Calculated properties

compound & space group & case & observed & method & remark & result \\
\hline
HfZrO4 & C2/m & - & - & SevenNet-l3i5 (machine-learned potential) & - & atomic volume 14.5 Å³ per atom \\
Li3Sb & Immm & - & - & PBEsol & doubtful & one-third of the trace of the high-frequency dielectric tensor 10.05; n$_{∞}$ (orientational average) 3.171 \\
Bi$_{2}$O$_{2}$Se (bismuth oxyselenide) & I4/mmm & (101) face, 11.1 Å thick & - & r2SCAN & doubtful: it includes the strain energy of another functional's geometry & specific surface energy 0.45 J/m^2 \\
ordered Hf$_{0.4}$Ti$_{0.6}$N & R$\bar{3}$m & point defect C$_{N}$ (next to 3 Hf and 3 Ti), 6.67% C substitution & - & optB88-vdW & - & DOS near E$_{F}$ (about ±0.4 eV) 0.371 states/eV per atom \\
Mg$_{2}$SnSiN$_{4}$ & Pc & - & - & LDA & - & electron effective mass 0.28 m0 \\
ordered Sn$_{0.5}$Ge$_{0.25}$Si$_{0.25}$ & R3m & (11$\bar{2}$0) face, 4.3 Å layer with hydrogen surface passivation & - & PBEsol & - & centre-to-centre vertical distance between the film's highest and lowest atoms other than hydrogen 2.133 Å; minimum pair distance r$_{min}$ (H atoms omitted) 2.570 Å \\
rock-salt yttrium monosulfide & - & (001) face, 16.6 Å thick & - & r2SCAN+rVV10 & - & workfunction 2.31 eV \\
ordered Ta$_{0.5}$Nb$_{0.5}$C & P$\bar{6}$m2 & neutral point defect V$_{Nb}$, relative to the pure elements, supercell of 32 atoms & - & PET-MAD-S 1.6 (machine-learned potential) & - & formation enthalpy 5.04 eV \\
HgZnSeTe & R3m & (11$\bar{2}$0) face, 8.6 Å thick & - & revPBE & - & VBM depth below vacuum 5.26 eV \\
ordered RbBr$_{0.5}$I$_{0.5}$ & P4/mmm & - & - & PBEsol & - & calculated bandgap 3.93 eV \\
Si$_{2}$Ge$_{2}$H & - & 2D slab, fluorine replacing the outermost hydrogen & - & HSE06@PBE & - & E$_{vac}$ − E$_{CBM}$ 6.10 eV \\
zinc-blende silicon carbide & - & (110) face, 4.6 Å layer with hydrogen surface passivation & - & PBEsol & - & VBM depth below vacuum 5.23 eV \\
Sn3SSe5 & Cm & sheet, 1 layer & - & r2SCAN+rVV10 & doubtful & E$_{vac}$ − E$_{CBM}$ 5.19 eV \\
Na2SeO3 & P321 & neutral Na vacancy (site 1 of 3), 36-atom cell, from the pure elements & - & MACE-MPA-0 (machine-learned potential) & - & formation enthalpy 2.31 eV \\
orthorhombic calcium stannate & - & - & volume 12.42 Å³/atom (diffraction) & SevenNet-l3i5+D3(BJ) (machine-learned potential) & - & atomic volume 12.6 Å³ per atom \\
CaMgF4 & P4/mmm & Na substituting for Ca, 1 in 4 & - & PBE & - & net magnetic moment of the simulation cell (spin only) 0.913 μB; maximum site-projected spin moment 0.056 μB \\
In5GaPSbAs4 & Cm & - & - & WC & - & atomic volume 28.2 Å³ per atom \\
NaAlF$_{4}$ (sodium tetrafluoroaluminate) & Cmcm & - & volume 11.84 Å³/atom (diffraction) & r2SCAN & - & atomic volume 11.7 Å³ per atom \\
B20 cobalt monosilicide & - & (001) face, 4.4 Å thick & - & PBEsol & - & specific surface energy 2.20 J/m^2 \\
TiNbSi$_{4}$ & Amm2 & - & - & PBE & doubtful: it includes the strain energy of another functional's geometry & heat of formation -0.48 eV atom⁻¹ \\
Cd$_{5}$HgS$_{5}$Se & P31m & point defect As$_{S}$ (next to 4 Cd), 6.67% As substitution & - & HSE06 & - & net magnetic moment of the simulation cell (spin only) 1 μB; maximum site-projected spin moment 0.264 μB \\
ordered Hf$_{0.125}$Zr$_{0.875}$N & C2/m & point defect Nb$_{Zr}$ (site 2 of 4), 1 out of 14 & - & r2SCAN & - & unit-cell parameter a 11.19 Å; unit cell dimension b 6.458 Å; length of lattice vector c 5.597 Å; average distance from the impurity site to the 6 nearest atoms 2.308 Å; relative change in volume per atom -0.671 % \\
Bi$_{2}$InSbTe$_{6}$ & Pm & 2D slab, 2 monolayers & - & r2SCAN+D4 & doubtful & VBM depth below vacuum 5.34 eV \\
CoRhAl2 & P4/mmm & (110) surface, 8.3 Å film & - & optB88-vdW & - & total magnetic moment per atom 0.05 Bohr magnetons per atom \\
ordered Ge$_{0.375}$Sn$_{0.5}$Si$_{0.125}$ & Cm & - & - & PBE & - & heat of formation 0.15 eV atom⁻¹ \\
SnSi2C3 & P3m1 & - & - & PBEsol & - & unit-cell parameter a 3.244 Å; length of lattice vector c 7.998 Å; volumetric mass density 4.805 g/cm^3; ⟨d$_{NN}$⟩ 1.918 Å; mean bond length at the Si site for 4-fold coordination 1.941 Å \\
ordered Mg$_{0.5}$Zn$_{0.5}$O & Cm & neutral point defect V$_{Zn}$, biaxially strained by +3% in the (11$\bar{2}$0) plane, cell of 32 atoms & - & LDA & - & net magnetic moment of the simulation cell (spin only) 2 μB; maximum site-projected spin moment 0.326 μB \\
GaAl4AsSb4 & P1 & (010) surface, 4.3 Å film & - & HSE06@PBE & - & calculated bandgap 2.06 eV \\
Nb$_{2}$Mo$_{2}$Se$_{5}$S & Pm & - & - & LAK & doubtful: it includes the strain energy of another functional's geometry & heat of formation -0.74 eV atom⁻¹ \\
ReRu$_{3}$ & P6$_{3}$/mmc & - & - & r2SCAN+rVV10 & - & DOS near E$_{F}$ (about ±0.4 eV) 0.674 states/eV per atom \\
TiGeSb & P4/nmm & (100) surface, 7.4 Å film & - & PBEsol & - & workfunction 4.27 eV \\
InAlNSb & P3m1 & - & - & PET-OMAD-S (machine-learned potential) & - & C44 14.53 GPa \\